compound; space group; system; method; E_vac − E_VBM [eV]; observed
Sn2TiS6; -; 2D sheet; WC; 6.32; -
Zr2Hf3S10; C2/m; 2D sheet, 1 ML; LDA; 6.56; -
Ba2S3; I41md; (110) surface, 8.6 Å thin film; HSE06; 4.74; -
Zn2BeS2Se; Imm2; (010) surface, 5.6 Å thin film; PBEsol; 5.69; -
zinc-blende CdS; F-43m; (110) surface, 8.2 Å film; PBE+D3; 5.92; CdS (phase not stated): ionisation energy 6.7 eV (single crystal, (110) face, 1x1 surface)
antifluorite potassium chloroplatinate; Fm-3m; (111) surface, 11.5 Å thin film; HSE06@PBE; 7.84; -
zinc-blende aluminium arsenide; -; (110) surface, 6.1 Å thin film; r²SCAN; 5.60; AlAs (F-43m): ionisation energy 6 eV
GaInPAs; P3m1; (11-20) surface, 8.1 Å thin film; PBEsol; 5.28; -
GeSiO4; P21/c; (001) surface, 4.7 Å film; PBE0@PBE; 9.98; -
α-lead difluoride; Pnma; (010) surface, 3.9 Å thin film; PBEsol; 6.84; -
Al4P2AsSb; R3m; (11-20) surface, 6.1 Å film; LDA; 5.33; -
HfSSe; C2/m; sheet, 1 layer; HSE06@PBE; 6.33; -
Ga2NP; Pmn21; (100) surface, 5.2 Å film; PBE; 5.44; -
Zn2CdSSe2; Cm; (010) surface, 8.1 Å thin film; HSE06@PBE; 6.49; -
cubic zinc telluride; -; (110) surface, 6.6 Å thin film; HSEsol; 5.86; ionisation energy 5.75 eV ((110) face)
PtSnSe4; C2/m; 2D sheet, 1 ML; PBE; 5.54; -